ordered InP₀.₂₅Sb₀.₇₅ [Pmm2] | DFT (PBEsol) | shear modulus (VRH average) 22.72 GPa | modulus of elasticity (Hill average) 58.72 GPa | Poisson's ratio (Voigt–Reuss–Hill average) 0.292 | hardness (Vickers, empirical estimate) 3.431 GPa | longitudinal wave velocity of the polycrystalline aggregate 3.740 km s⁻¹ | S-wave velocity of the polycrystalline material 2.027 km s⁻¹
TiNi₃GeSi₃ [Pm], ε_biax = +4.5% in the (001) plane | DFT (PBE) | electronic density of states near the Fermi level (within about 0.2 eV) 0.606 states/eV per atom | elastic strain energy 20.83 meV atom⁻¹ | avg. in-plane stress (+ = tension) 4.575 GPa
GaAl₂As₃ [P3m1], ε_biax = +1.5% in the (0001) plane | DFT (PBEsol) | lowest zone-centre optic mode frequency (negative when imaginary) 58.91 cm^-1
TlTe [I4/mcm] | DFT (PBE) | E_f -0.2 eV per atom; vs experimental value: formation enthalpy -45 kJ/mol (at 298 K, by electromotive force measurements)